compound  symmetry  system  method  remark  result  experiment
Ga3Al4N3As4  Imm2  -  LDA  -  electronic DOS in a window of about ±0.4 eV centered on the Fermi energy 0.133 states/eV per atom  -
Au6Ag2In (100)  C2/m  film 8.7 angstroms in thickness  HISS  -  calculated band gap 0.00 eV  -
CoNi2AgAl4  P4/mmm  neutral Al antisite on the Co site, calculated in a cell of 32 atoms  HISS  -  electronic DOS in a window of about ±0.4 eV centered on the Fermi energy 0.194 states/eV per atom; DOS spin polarization near EF -17.95 %; net spin magnetisation per cell 5.252 μB; largest local magnetic moment (spin contribution) 1.619 μB  -
Cs4MgAs2  R-3m  -  GGA-PBEsol  -  polycrystalline shear modulus in the Voigt-Reuss-Hill approximation 5.06 GPa; aggregate Young's modulus Y (VRH) 13.31 GPa; second-order elastic constant C11 20.56 GPa; second-order elastic constant C12 8.18 GPa; second-order elastic constant C13 5.87 GPa; second-order elastic constant C33 27.49 GPa  -
ZrTi2SnSe8  C2/m  2D form, 1L  MGGAC  -  work function φ 6.24 eV  -
AuGaTe2  P1  Bi substituting for Te (site 1 of 4), 1 in 12  rev-vdW-DF2  doubtful: it includes the strain energy of another functional's geometry  substitution energy 0.62 eV  -
MgCdTe2  Pmc21  (110) surface, 7.9 Å film  r2SCAN+D4  -  CBM depth below vacuum 3.41 eV  -
SrGaAlSe4 (101)  P4/nbm  film 7.2 angstroms in thickness  HSE06  -  CBM depth below vacuum 3.37 eV  -
CaPtGe  P31m  neutral Pt vacancy (next to 3 Ca and 6 Ge), 27-site supercell, all Δμ = 0 relative to the elemental phases  r2SCAN+SOC  -  formation enthalpy 2.30 eV  -
Mo5RuAl2  P-4m2  Cd substituting for Al, 1 in 8  HSE06  -  electronic DOS in a window of about ±0.4 eV centered on the Fermi energy 0.427 states/eV per atom  -
InSiTe3  -  2D form  HSEsol  -  CBM depth below vacuum 4.27 eV  -
Mg2CdZnSe4  P3m1  neutral Cd vacancy, 32-site supercell, all Δμ = 0 relative to the elemental phases  r²SCAN  -  formation enthalpy 3.81 eV  -
Mg4ZnGa  -  (110) film, about 12 Å thick, with Si for the outermost Ga  HSE12  doubtful  work function φ 3.84 eV  -
Zr2BiAs  P6_3/mmc  -  r2SCAN+SOC  -  electronic DOS in a window of about ±0.4 eV centered on the Fermi energy 0.333 states/eV per atom  -
Hg2Zn2S3Se  Cm  (010) surface, 6.0 Å film  HSE06  -  mean NN distance 2.361 Å; slab thickness d between the centres of the outermost atoms 4.411 Å; shortest interatomic distance 2.254 Å  -
Pd8Al15Co  F-43m  -  r²SCAN  -  largest local magnetic moment (spin contribution) 2.042 μB  -
TaNb2MoS8  Pmm2  neutral Mo antisite on the Nb site (site 2 of 2), 24-site supercell, all Δμ = 0 relative to the elemental phases  rVV10  -  formation enthalpy 0.62 eV  -
NbRu3Al2  P4/mmm  Ga-on-Al substitution, 1 out of 8  GGA-PBEsol  -  electronic DOS in a window of about ±0.4 eV centered on the Fermi energy 0.474 states/eV per atom  -
RhPtSi  F-43m  Fe substituting for Pt, 1 in 8  HISS  -  electronic DOS in a window of about ±0.4 eV centered on the Fermi energy 0.240 states/eV per atom; DOS spin polarization near EF -12.04 %; net spin magnetisation per cell 3.441 μB; largest local magnetic moment (spin contribution) 3.205 μB  -
La3NiIn3Ge2 (10-10)  P-62m  film 6.5 angstroms in thickness  optPBE-vdW  -  calculated band gap 0.00 eV  -
ScInSe2  R-3m  neutral In antisite on the Sc site, calculated in a cell of 28 atoms  r²SCAN  -  mean outward relaxation of the nearest neighbours around the defect 0.041 Å; largest displacement of a host atom 0.058 Å  -
Rh3NiPt3  Cmcm  -  PET-OMat-S (machine-learned potential)  -  E_form -0.03 eV per atom  -
Ba2Ti13O22  Cmce  -  r²SCAN  -  a-axis length 11.64 Å; unit cell dimension b 9.983 Å; unit-cell parameter c 14.08 Å  a = 11.671, b = 10.061, c = 14.12 Å (diffraction, on the paper's own axes)
PdAuBi6  R-3  neutral Bi antisite on the Au site, calculated in a cell of 32 atoms  r²SCAN  -  mean outward relaxation of the nearest neighbours around the defect 0.252 Å; largest displacement of a host atom 0.263 Å  -
La2RuNi3Si4  P-4m2  -  r²SCAN  -  E_form -0.82 eV per atom  -
L12 MnPt3  Pm-3m  Sb substituting for Pt, 1 in 24  HSE12  -  electronic DOS in a window of about ±0.4 eV centered on the Fermi energy 0.359 states/eV per atom; DOS spin polarization near EF 3.83 %; largest local magnetic moment (spin contribution) 4.415 μB  -
Fe5Co3PtNi (110)  P4mm  film 5.8 angstroms in thickness  GGA-PBEsol  -  work function φ 5.00 eV  -
RhPt2Sn4 (10-11)  R-3m  film 3.6 angstroms in thickness  r²SCAN  doubtful: the k-mesh, or the interpolation on it, may be too coarse  electronic DOS in a window of about ±0.2 eV centered on the Fermi energy 0.581 states/eV per atom  -
TaMoS3Se  P-3m1  neutral Se vacancy, 36-atom cell  HSE06  -  electronic DOS in a window of about ±0.4 eV centered on the Fermi energy 0.211 states/eV per atom  -
ZrS2  Fd-3m  (001) surface, 12.9 Å film  HISS  -  IP 6.83 eV  ZrS2 (P-3m1): ionisation energy 6.9 eV (single crystal, (001) face, photoemission threshold)
Ti13Nb3  Amm2  Hf-on-Ti substitution (site 1 of 7), 1 out of 26  vdW-DF2  -  electronic DOS in a window of about ±0.4 eV centered on the Fermi energy 1.458 states/eV per atom  -
HfSiC2  P6_3mc  -  HSE06  doubtful: it includes the strain energy of another functional's geometry  E_form -0.14 eV per atom  -